{"formula": "Fe3PtCo2", "sg": "Cmmm", "xc": "MACE-MPA-0 (machine-learned potential)", "remark": "doubtful: it relaxed to a cell whose proportions differ from the given one's by over 8%", "average volume per atom [Å3/atom]": 12.5}
{"formula": "Sc2N", "sg": "P-3m1", "xc": "AM05", "average volume per atom [Å3/atom]": 15.9}
{"formula": "F6PbRb2Zn", "sg": "Fm-3m", "xc": "PBEsol", "average volume per atom [Å3/atom]": 17.4}
{"formula": "BiNaSeTe", "sg": "R3m", "xc": "PET-MAD-S 1.6 (machine-learned potential)", "average volume per atom [Å3/atom]": 30.0}
{"formula": "CaPbSnTe3", "sg": "Imm2", "xc": "r²SCAN+SOC", "average volume per atom [Å3/atom]": 33.5}
{"formula": "Ge2HfNb", "sg": "R-3m", "xc": "r²SCAN", "average volume per atom [Å3/atom]": 18.9}
{"formula": "WTe2O8", "sg": "P-3m1", "xc": "rVV10", "average volume per atom [Å3/atom]": 13.5}
{"formula": "ordered Mg0.25Hg0.75Te", "sg": "P-4m2", "xc": "WC", "average volume per atom [Å3/atom]": 34.5}
{"formula": "PtRhRuW", "sg": "Pmmm", "xc": "PET-OMAD-S (machine-learned potential)", "average volume per atom [Å3/atom]": 14.2}
{"formula": "Mg3YAu4", "sg": "P4/mmm", "xc": "PET-OMAD-S (machine-learned potential)", "average volume per atom [Å3/atom]": 18.7}
{"formula": "CuSe2Y", "sg": "P2/m", "xc": "r²SCAN", "average volume per atom [Å3/atom]": 23.1}
{"formula": "IrCu2", "sg": "C2/m", "xc": "PBEsol", "average volume per atom [Å3/atom]": 12.4}
{"formula": "RuSn2", "sg": "I4/mcm", "case": "under biaxial strain of +2% in the (110) plane", "experiment": "unstrained RuSn2 (I4/mcm): volume = 19.37 Å³/atom (diffraction)", "xc": "r²SCAN+SOC", "average volume per atom [Å3/atom]": 20.1}
{"formula": "WOCl4", "sg": "I4", "case": "+1% biaxial strain in the (001) plane", "experiment": "unstrained WOCl4 (I4): volume = 23.94 Å³/atom (diffraction)", "xc": "r²SCAN+rVV10", "average volume per atom [Å3/atom]": 23.5}
{"formula": "Sr3PbSe4", "sg": "P4/mmm", "xc": "LDA", "average volume per atom [Å3/atom]": 28.5}
{"formula": "L12 Pt3Zr", "sg": "Pm-3m", "case": "under biaxial strain of +0.75% in the (001) plane", "experiment": "unstrained Pt3Zr (Pm-3m): volume = 15.88 Å³/atom (diffraction)", "xc": "MS-B86bl", "average volume per atom [Å3/atom]": 16.1}
{"formula": "AlIn3La3Mg2Y3", "sg": "Imm2", "xc": "HSEsol", "average volume per atom [Å3/atom]": 27.4}
{"formula": "GaLiSSe", "sg": "I212121", "xc": "mBEEF", "average volume per atom [Å3/atom]": 21.6}
{"formula": "Ti3RuCoCu", "sg": "P4mm", "xc": "PBEsol", "average volume per atom [Å3/atom]": 13.6}
{"formula": "Br5Cs2ITh", "sg": "I4mm", "xc": "r²SCAN+D3(BJ)", "average volume per atom [Å3/atom]": 40.6}
{"formula": "MnGa4", "sg": "Im-3m", "case": "+1% biaxial strain in the (111) plane", "xc": "HSE06", "average volume per atom [Å3/atom]": 18.5}
{"formula": "CGaHf2", "sg": "P63/mmc", "xc": "PBEsol", "average volume per atom [Å3/atom]": 15.9}
{"formula": "V3Re", "sg": "P4/mmm", "xc": "PBEsol", "average volume per atom [Å3/atom]": 13.2}
{"formula": "La3OY", "sg": "Pm-3m", "case": "at 2 GPa", "xc": "r²SCAN", "average volume per atom [Å3/atom]": 27.0}
{"formula": "TiAl3-type Pt3V", "case": "+1.5% uniaxial deformation along [110]", "experiment": "unstrained Pt3V (I4/mmm): volume = 14.36 Å³/atom (diffraction)", "xc": "SOGGA11", "average volume per atom [Å3/atom]": 14.8}
{"formula": "AgBa2LuO4", "sg": "P4/mmm", "xc": "r²SCAN", "average volume per atom [Å3/atom]": 19.5}
{"formula": "Ge5Si", "sg": "P3m1", "case": "+0.8% uniaxial deformation along [0001]", "xc": "Tersoff (force field)", "average volume per atom [Å3/atom]": 22.3}
{"formula": "AgAu3Zn4", "sg": "R-3m", "case": "at 5 GPa", "xc": "MACE-MPA-0 (machine-learned potential)", "average volume per atom [Å3/atom]": 15.5}
{"formula": "Sr2H2BrI", "sg": "P4mm", "xc": "PBEsol", "average volume per atom [Å3/atom]": 23.0}
{"formula": "InIrMgZr", "sg": "F-43m", "xc": "PET-MAD-S 1.6 (machine-learned potential)", "average volume per atom [Å3/atom]": 18.0}
{"formula": "elemental fluorine", "sg": "Fmmm", "xc": "HSE06+D3", "remark": "doubtful: two programs disagree under rVV10", "average volume per atom [Å3/atom]": 15.9}
{"formula": "LaMnSi3", "sg": "Fmm2", "xc": "r²SCAN+rVV10", "average volume per atom [Å3/atom]": 17.4}